[DFT-PBEsol] rhombohedral AcKSe₂ (R-3m, no. 166), -1% biaxial strain in the (0001) plane: volume = 33.1 A^3/atom
[SevenNet-0 (machine-learned potential)] orthorhombic Co₅Pt (Cmmm, no. 65): GH = 58.06 GPa, VRH Young's modulus = 159.8 GPa, ν_VRH = 0.376, isotropic aggregate VP = 5.027 km s⁻¹, polycrystalline shear wave velocity = 2.239 km s⁻¹, θD from the mean sound velocity = 331.3 K
[PET-OMAD-S (machine-learned potential)] C40 tantalum digermanide: volume = 15.8 A^3/atom [lab value: volume = 15.79 Å³/atom (diffraction)]
[PET-MAD-S 1.6 (machine-learned potential)] rhombohedral In₄NP₂As (R3m, no. 160), at 2 GPa: volume = 23.0 A^3/atom
[DFT-PBEsol] orthorhombic SnPb₃C₂Ge₂ (Pmm2, no. 25), -1.6% biaxial strain in the (001) plane (remark: without LO-TO splitting): ω_max(Γ) = 488 1/cm
[DFT (LDA)] MgHfNiZn (F-43m): bulk modulus = 128 GPa
[r2SCAN+rVV10] rhombohedral ScGaSb₂Te₆ (R3m, no. 160) (remark: without LO-TO splitting): ω_max(Γ) = 238 1/cm
[DFT-PBEsol] monoclinic Pt₂Ge₂TeS (P2₁, no. 4), at 20 GPa: min. optical phonon freq. at Γ (imag. as negative) = 93.03 1/cm
[AM05] YTl2InCl6 (R3): ΔEf = -1.58 eV/atom
[DFT-PBEsol] rhombohedral cesium hexafluoroiodate(V) (R-3, no. 148): static dielectric constant ε0 = 7.8
[DFT-PBEsol] tetragonal HfAlC₂ (P4/mmm, no. 123), +2.4% uniaxial strain along [001]: computed band gap = 0.00 eV
[DFT-PBEsol] tetragonal Ti₅Ru (P4/mmm, no. 123): ρ(300 K) = 60.2 micro-ohm cm
[hybrid DFT (HSE06)] monoclinic magnesium sesquicarbide (C2/m, no. 12) (remark: without LO-TO splitting): ω_max(Γ) = 1745 1/cm
[hybrid DFT (HSE06)] BaYAu2 (P4/mmm): min. optical phonon freq. at Γ (imag. as negative) = 51.33 1/cm
[DFT-PBEsol] hexagonal Ta₄GeSiN₂ (P-6m2, no. 187): ΔEf = -0.69 eV/atom
[HSE12] rhombohedral BeHg₃TeS₃ (R3m, no. 160): volume = 24.5 A^3/atom
[optB86b-vdW] rhombohedral ordered Sn₀.₅Ge₀.₁₂₅Si₀.₃₇₅ (R3m, no. 160), +6.75% shear strain between [1-100] and [0001]: D(E) averaged from about 0.2 eV below to about 0.2 eV above EF = 0.221 states/eV per atom, ΔE vs. the undeformed cell = 9.312 meV per atom, σ_shear = 1.626 GPa
[DFT-PBEsol] Ta3TiCN3 (Pm): volumetric mass density = 12.70 g/cc, mean nearest-neighbor separation = 2.190 Å, a = 5.089 Å, b = 2.940 Å, lattice constant c = 5.637 Å, β (conventional cell) = 90.12 deg
[PBEsol+U] Zn2GeSiP4 (I-4): hole effective mass (harmonic mean over directions) = 0.290 m0
[hybrid DFT (HSE06)] Sc3CoAl3Ge2 (P-62m): ΔEf = -0.76 eV/atom
[HSE06+D3(BJ)] tetragonal zirconium monotelluride (P4/nmm, no. 129): volume = 22.6 A^3/atom [lab value: ZrTe (P-6m2): volume = 23.68 Å³/atom (diffraction)]
[r2SCAN+D3(BJ)] rhombohedral zirconium ditelluride (R-3m, no. 166), -1.2% uniaxial strain along [11-20]: lattice constant c = 20.96 Å, volumetric mass density = 6.044 g/cc, mean nearest-neighbor separation = 2.898 Å, shortest Te nearest-neighbour distance = 2.898 Å, longest Te–X distance (X = first-shell neighbor) = 2.906 Å, average transverse strain = 0.227 % [lab value: unstrained ZrTe2 (P-3m1): density = 6.38 g/cm³]
[hybrid DFT (HSE06)] tetragonal CoPt₅ (P4/mmm, no. 123) (remark: without LO-TO splitting): ω_max(Γ) = 231 1/cm
[HSEsol] Ni5Li (P4/mmm): magnetic moment = 0.59 μ_B/atom